Calculated properties

[r²SCAN+rVV10] LaPdBi (F-43m): volume = 27.2 Å³/atom
[DFT-r2SCAN] MoAlSi (Fdd2): volume = 14.2 Å³/atom
[DFT-r2SCAN] CaO2 (Pnnm): volume = 12.4 Å³/atom
[DFT-HSE06] LiCo2O4 (I4_1/amd): volume = 8.9 Å³/atom
[DFT-PBE] TaOs6Ir3 (P2_1/m): volume = 14.6 Å³/atom
[DFT-r2SCAN] K2Ni3F9 (P-3m1): volume = 12.9 Å³/atom
[DFT-PBE] K2SiO3 (Cmc2_1): volume = 17.3 Å³/atom; vs observed: K2SiO3 (P21/c): volume = 16.80 Å³/atom (diffraction)
[DFT-r2SCAN] YCo4Cu (P-6m2): volume = 13.8 Å³/atom
[DFT-PBE] Be5Al3B4 (P-4m2): volume = 9.7 Å³/atom
[r²SCAN+U] CrF3 (P42/mnm): volume = 11.8 Å³/atom
[r²SCAN+rVV10] ZrSn2O6 (P4_2/mnm): volume = 12.3 Å³/atom
[r²SCAN+rVV10] MnPO4 (C222_1): volume = 12.6 Å³/atom
[r²SCAN+rVV10] dolomite-type BaSn(BO3)2: volume = 12.8 Å³/atom
[DFT-r2SCAN] BaMg3ThN4 (R-3m): volume = 15.7 Å³/atom
[DFT-HSE06] K2BiScTe4 (P2/m): volume = 34.9 Å³/atom
[DFT-HSE06] Na2CN2 (C2/m): volume = 13.1 Å³/atom
[r²SCAN+U+rVV10] RbBaMoSCl4 (C2/m): volume = 26.6 Å³/atom
[DFT-r2SCAN] SrAl2ThO6 (P4/mmm): volume = 10.7 Å³/atom
[r²SCAN+rVV10] CuSiO3 (Pmma): volume = 11.2 Å³/atom; vs observed: CuSiO3 (R-3): volume = 15.50 Å³/atom (diffraction)
[DFT-HSE06] LuBiF6 (P312): volume = 18.5 Å³/atom
[r²SCAN+rVV10] RbMo2Br4Cl3 (P2/c): volume = 27.3 Å³/atom
[DFT-r2SCAN] Na3PO4 (Pmn2_1): volume = 13.6 Å³/atom
[r²SCANh] K2LiAlP2 (P-4m2): volume = 22.2 Å³/atom
[DFT-PBE] K3SbSe4 (I-43m): volume = 33.9 Å³/atom; vs observed: K3SbSe4 (R3c): volume = 31.74 Å³/atom (diffraction)
[optB86b-vdW] H3Br3O2 (P1): volume = 20.8 Å³/atom
[DFT-r2SCAN] ScIrGa (P-62m): volume = 17.0 Å³/atom
[rev-vdW-DF2] PdGeI6 (R3): volume = 34.5 Å³/atom
[r²SCAN+rVV10] KNa2BiF6 (Pc): volume = 13.5 Å³/atom
[DFT-PBE] TmPt2Sn (Fm-3m): volume = 19.4 Å³/atom
[DFT-r2SCAN] RbCaO3(O2)2 (Pm): volume = 14.5 Å³/atom
[r²SCAN+rVV10] CoV3O6 (R3): volume = 9.7 Å³/atom
[DFT-r2SCAN] rutile FeF2 (P42/mnm): volume = 12.0 Å³/atom; vs observed: volume = 12.17 Å³/atom (diffraction)